Crystal & Symmetry & Method & Result & experiment \\
\hline
LiCu2TaSe4 & P-42m & DFT-r2SCAN & shear modulus (Hill average) 13.13 GPa; Young's modulus (Hill average) 32.98 GPa; elastic constant C11 68.32 GPa; elastic constant C12 13.30 GPa; elastic constant C13 4.99 GPa; elastic constant C33 33.85 GPa & - \\
PdAgSn2 & P-3m1 & MACE-MPA-0 (machine-learned potential) & shear modulus (Hill average) 15.60 GPa; Young's modulus (Hill average) 43.23 GPa; elastic constant C11 77.15 GPa; elastic constant C12 62.02 GPa; elastic constant C13 42.64 GPa; elastic constant C33 120.9 GPa & - \\
TiRhZn & Cmcm, orthorhombic & PET-OMat-S (machine-learned potential) & shear modulus (Hill average) 55.92 GPa; Young's modulus (Hill average) 149.3 GPa; Poisson's ratio (Hill average) 0.335; longitudinal speed of sound in a polycrystal 5.336 km/s; transverse speed of sound in a polycrystal 2.656 km/s; elastic Debye temperature 359.1 K & - \\
InAlS2 & P-1 & DFT-r2SCAN & shear modulus (Hill average) 10.32 GPa; Young's modulus (Hill average) 26.81 GPa; Poisson's ratio (Hill average) 0.299; longitudinal speed of sound in a polycrystal 3.231 km/s; transverse speed of sound in a polycrystal 1.729 km/s; elastic Debye temperature 197.2 K & - \\
Ga2Se3S2 & Cm, monoclinic & PET-MAD-S 1.6 (machine-learned potential) & shear modulus (Hill average) 21.19 GPa; Young's modulus (Hill average) 48.44 GPa; highest zone-centre vibration of the computed cell 368.0 cm⁻¹; Poisson's ratio (Hill average) 0.143; longitudinal speed of sound in a polycrystal 3.420 km/s; transverse speed of sound in a polycrystal 2.208 km/s & - \\
Rh2Sn3 & P63/mmc, hexagonal & PET-MAD-S 1.6 (machine-learned potential) & shear modulus (Hill average) 40.10 GPa; Young's modulus (Hill average) 107.4 GPa; elastic constant C11 148.1 GPa; elastic constant C12 94.03 GPa; elastic constant C13 88.44 GPa; elastic constant C33 163.7 GPa & - \\
LaHO2 & P21/m, monoclinic & DFT-PBEsol & shear modulus (Hill average) 39.49 GPa; Young's modulus (Hill average) 103.8 GPa; Poisson's ratio (Hill average) 0.315; longitudinal speed of sound in a polycrystal 5.164 km/s; transverse speed of sound in a polycrystal 2.686 km/s; elastic Debye temperature 380.2 K & - \\
alpha-tellurium(IV) oxide & - & MACE-MPA-0 (machine-learned potential) & shear modulus (Hill average) 23.70 GPa; Young's modulus (Hill average) 57.99 GPa; elastic constant C11 47.99 GPa; elastic constant C12 32.63 GPa; elastic constant C13 20.44 GPa; elastic constant C33 72.35 GPa & shear modulus = 20.42 GPa (tetragonal, 293 K, Hill average from single-crystal constants, ultrasonic pulse), Young's modulus = 45 GPa, C11 = 56 GPa (paratellurite, single crystal), C12 = 51.2 GPa (single crystal), C13 = 21.2 GPa, C33 = 105.71 GPa (tetragonal, single crystal, 298 K) \\
Fe6Mn2Co & R-3 & DFT-PBEsol & shear modulus (Hill average) 111.0 GPa; Young's modulus (Hill average) 287.3 GPa; highest zone-centre vibration of the computed cell 309.8 cm⁻¹; largest spin moment on one atom 2.140 μB; energy of mixing from Fe2Co and Fe2Mn in the P-3m1 structure 7.514 meV/atom; Poisson's ratio (Hill average) 0.295 & - \\
åkermanite-type Sr2CuSi2O7 & - & MACE-MPA-0 (machine-learned potential) & shear modulus (Hill average) 36.29 GPa; Young's modulus (Hill average) 95.43 GPa; elastic constant C11 136.2 GPa; elastic constant C12 70.26 GPa; elastic constant C13 56.34 GPa; elastic constant C33 134.9 GPa & - \\
W2AlGaSe8 & Cm & PET-OMat-S+D3(BJ) (machine-learned potential) & shear modulus (Hill average) 31.60 GPa; Young's modulus (Hill average) 80.66 GPa; highest zone-centre vibration of the computed cell 336.9 cm⁻¹; energy of mixing from WAlSe4 and WGaSe4 in the C2/m structure 1.210 meV/atom; Poisson's ratio (Hill average) 0.276; longitudinal speed of sound in a polycrystal 3.757 km/s & - \\
Mg2CoRhSi & Pmc21, orthorhombic & MACE-MPA-0 (machine-learned potential) & shear modulus (Hill average) 40.30 GPa; Young's modulus (Hill average) 107.2 GPa; highest zone-centre vibration of the computed cell 356.4 cm⁻¹; energy of mixing from Mg2Co2Si and Mg2Rh2Si in the P4/mbm structure -8.683 meV/atom; Poisson's ratio (Hill average) 0.330; longitudinal speed of sound in a polycrystal 5.510 km/s & - \\
Cd3Zn2S3Te2 & I-4m2 & PET-OMat-S+D3(BJ) (machine-learned potential) & shear modulus (Hill average) 17.74 GPa; Young's modulus (Hill average) 47.94 GPa; elastic constant C11 87.75 GPa; elastic constant C12 28.40 GPa; elastic constant C13 45.92 GPa; elastic constant C33 68.12 GPa & - \\
MnHfF6 & R-3, rhombohedral & DFT-PBEsol & shear modulus (Hill average) 18.67 GPa; Young's modulus (Hill average) 38.50 GPa; elastic constant C11 36.51 GPa; elastic constant C12 -12.03 GPa; elastic constant C13 10.79 GPa; elastic constant C33 44.62 GPa & - \\
ScHfZrAl3 & Imm2, orthorhombic & PET-OMAD-S (machine-learned potential) & shear modulus (Hill average) 51.74 GPa; Young's modulus (Hill average) 131.0 GPa; highest zone-centre vibration of the computed cell 322.6 cm⁻¹; energy of mixing from ScZr2Al3 and ScHf2Al3 in the Imma structure -0.926 meV/atom; Poisson's ratio (Hill average) 0.266; longitudinal speed of sound in a polycrystal 5.257 km/s & - \\
Ba3Sr2Pt & Immm, orthorhombic & SevenNet-l3i5 (machine-learned potential) & shear modulus (Hill average) 8.62 GPa; Young's modulus (Hill average) 23.12 GPa; Poisson's ratio (Hill average) 0.341; longitudinal speed of sound in a polycrystal 3.003 km/s; transverse speed of sound in a polycrystal 1.475 km/s; elastic Debye temperature 130.0 K & - \\